{"formula": "2H-stannic sulfide", "case": "at 4.5 GPa", "xc": "PBE+D3(BJ)", "shear modulus (VRH average) [GPa]": 33.88, "isotropic Young's modulus in the Voigt–Reuss–Hill (VRH) scheme [GPa]": 87.20, "single-crystal elastic constant C11 [GPa]": 155.6, "single-crystal elastic constant C12 [GPa]": 50.39, "single-crystal elastic constant C13 [GPa]": 42.66}
{"formula": "BaAlGeH", "sg": "P3m1", "xc": "PBEsol", "shear modulus (VRH average) [GPa]": 39.97, "isotropic Young's modulus in the Voigt–Reuss–Hill (VRH) scheme [GPa]": 95.09, "single-crystal elastic constant C11 [GPa]": 129.5, "single-crystal elastic constant C12 [GPa]": 29.88, "single-crystal elastic constant C13 [GPa]": 26.14}
{"formula": "HgTe", "sg": "F-43m", "case": "at 2 GPa", "measured": "HgTe (F-43m) at ambient pressure: shear modulus 14.6 GPa (290 K, Hill average from single-crystal stiffnesses), Young's modulus 39.4 GPa (290 K, Hill average from single-crystal stiffnesses), Poisson's ratio 0.344 (isotropic average of measured elastic constants); HgTe (zinc blende, F-43m) at ambient pressure: C44 21.1 GPa (300 K); HgTe (zincblende, F-43m) at ambient pressure: C11 54.8 GPa (290 K), C12 38.1 GPa (290 K)", "xc": "PBEsol", "shear modulus (VRH average) [GPa]": 13.00, "isotropic Young's modulus in the Voigt–Reuss–Hill (VRH) scheme [GPa]": 36.05, "single-crystal elastic constant C11 [GPa]": 61.94, "single-crystal elastic constant C12 [GPa]": 48.05, "single-crystal elastic constant C44 [GPa]": 19.76, "ν_VRH": 0.386}
{"formula": "Ga4SbN3", "sg": "P-43m", "xc": "PBEsol", "shear modulus (VRH average) [GPa]": 40.60, "isotropic Young's modulus in the Voigt–Reuss–Hill (VRH) scheme [GPa]": 109.3, "highest phonon frequency at q = 0 for the cell used in the calculation [1/cm]": 456.6, "alloy formation enthalpy from the F-43m parent compounds GaSb and GaN [meV atom⁻¹]": 512.6, "ν_VRH": 0.346, "empirically predicted hardness H_V [GPa]": 6.130}
{"formula": "zinc-blende carborundum", "case": "at 15 GPa", "measured": "SiC (cubic, F-43m) at ambient pressure: C11 390 GPa; SiC (zinc blende (3C, beta), F-43m) at ambient pressure: C12 142 GPa (quoted earlier experiment), C44 256 GPa (quoted earlier experiment); SiC (β, F-43m) at ambient pressure: shear modulus 191 GPa, Young's modulus 400 GPa (ceramic)", "xc": "PBEsol", "shear modulus (VRH average) [GPa]": 198.5, "isotropic Young's modulus in the Voigt–Reuss–Hill (VRH) scheme [GPa]": 480.6, "single-crystal elastic constant C11 [GPa]": 445.8, "single-crystal elastic constant C12 [GPa]": 192.4, "single-crystal elastic constant C44 [GPa]": 268.1}
{"formula": "LuBi2O4Br", "sg": "P4/mmm", "xc": "PET-OMAD-S (machine-learned potential)", "shear modulus (VRH average) [GPa]": 46.20, "isotropic Young's modulus in the Voigt–Reuss–Hill (VRH) scheme [GPa]": 116.2, "single-crystal elastic constant C11 [GPa]": 185.5, "single-crystal elastic constant C12 [GPa]": 92.74, "single-crystal elastic constant C13 [GPa]": 31.06, "single-crystal elastic constant C33 [GPa]": 98.85}
{"formula": "CaPb3S4", "sg": "Pm-3m", "xc": "PBEsol", "shear modulus (VRH average) [GPa]": 32.97, "isotropic Young's modulus in the Voigt–Reuss–Hill (VRH) scheme [GPa]": 83.75, "highest phonon frequency at q = 0 for the cell used in the calculation [1/cm]": 174.9, "alloy formation enthalpy from the Fm-3m parent compounds CaS and PbS [meV atom⁻¹]": 9.393, "ν_VRH": 0.270, "aggregate compressional wave velocity V_P [km/s]": 3.995}
{"formula": "fcc hafnium metal", "measured": "Hf (P63/mmc): Poisson's ratio 0.29 (298 K); Hf (hcp, P63/mmc): shear modulus 55.8 GPa; Hf (hexagonal, P63/mmc): Young's modulus 138 GPa (298 K)", "xc": "PET-OMAD-S (machine-learned potential)", "shear modulus (VRH average) [GPa]": 29.95, "isotropic Young's modulus in the Voigt–Reuss–Hill (VRH) scheme [GPa]": 82.37, "single-crystal elastic constant C11 [GPa]": 124.7, "single-crystal elastic constant C12 [GPa]": 102.7, "single-crystal elastic constant C44 [GPa]": 56.91, "ν_VRH": 0.375}